Calculated properties

Within HSE (25% exact exchange in Si, 33% in Ge) defect energies with mass action, silicon (dopant: indium, concentration: 10^15.3 atoms/cm³, growth temperature: 1100 °C) (remark: an upper limit) is found to have a log₁₀(compensating charge density/cm⁻³) of 12.
Within VASP (PBEsol with hybrid band edges), WS₂ containing 10^20.27 Nb atoms/cm³, grown at 1100 °C and anion richness 0.8 (0 = anion-poor, 1 = anion-rich) is found to have a log10 of the p-type carrier density in 1/cm³ of 19.41 and a supersaturation of the dopant of -0.307 eV.
Within r²SCAN, Ca₃Al₂Si₆ (01-13) (P-3m1, trigonal) is found to have an E_surf of 0.63 J m-2.
Within r2SCAN+rVV10, LiCuBr₂ (I4₁/amd, tetragonal) is found to have a total magnetic moment per atom of 0.00 μB/atom.
Within rev-vdW-DF2, PbMgZn3Cl12 (P312) is found to have a formation energy per atom of -1.25 eV/atom.
Within HSE, massicot (PbO) is found to have a calculated bandgap energy of 2.96 eV. As measured, it has a band gap of 2.8 eV (massicot).
MgO: MgO with 2 B and 1 N added, and 1 Mg and 1 O removed, in charge state +1, structure 4294b3 was studied in our DFT code (PBEsol), where its E_rel (start = 0) equals -2.57 eV.
Within r2SCAN+rVV10, CsTaB₆O₁₂ (0001) (R-3, rhombohedral) is found to have an E_surf of 0.43 J m-2.
Within GGA-PBE, KNi₄Se₂ (Cmmm, orthorhombic) is found to have a mass per unit volume of 5.87 g/cm3, an energy relative to competing phases of 58 meV per atom, a cohesive energy E_c of 3.94 eV/atom and a total DOS at the Fermi energy of 1.04 per eV per atom.
Within our DFT code (r2SCAN), cubic GaN, doped with 10^17.85 cm⁻³ Mg, grown at 1350 °C with anion share 1 is found to have a position of the Fermi level at 300 K of 0.143 eV.
Within golden rule with model ε(q) on k·p from HSE with spin-orbit coupling, exact exchange interpolated by composition, InAs deformed to +1.2% strain is found to have a log10(direct Auger coefficient C_p) of -26.75 cm⁶/s.
Li₂MgS₂ (P-3m1, trigonal) was studied in r2SCAN+rVV10, where its mass per unit volume equals 2.14 g/cm3, its energy relative to competing phases equals 26 meV per atom and its cohesive energy E_c equals 3.80 eV/atom.
Within r²SCAN, PaBO₄ (I4₁/amd, tetragonal) is found to have a mass per unit volume of 7.73 g/cm3, an energy relative to competing phases of 12 meV per atom and a cohesive energy E_c of 7.28 eV/atom.
V(Si)⁰ in Mg₂SiO₄ (Fd-3m, cubic) (Si-rich) was studied in r²SCAN, where its formation enthalpy equals 15.71 eV.
Within r²SCAN, Pr₂Rh₃Ge₅ (Ibam, orthorhombic) (remark: 4f levels left out) is found to have a calculated bandgap energy of 0.00 eV. In the lab, it shows a band gap of 0 eV (a metal, no gap).
ZnO containing 10^18.3 Li atoms/cm³, grown at 1300 °C and anion richness 1 (0 = anion-poor, 1 = anion-rich) was studied in VASP (PBEsol), where its position of the Fermi level at 300 K equals 0.162 eV, its acceptor energy level equals 0.234 eV, its log₁₀(compensating charge density/cm⁻³) equals 12.57, its common logarithm of the solubility per cubic centimeter equals 21.48 and its supersaturation of the dopant equals -1.53 eV.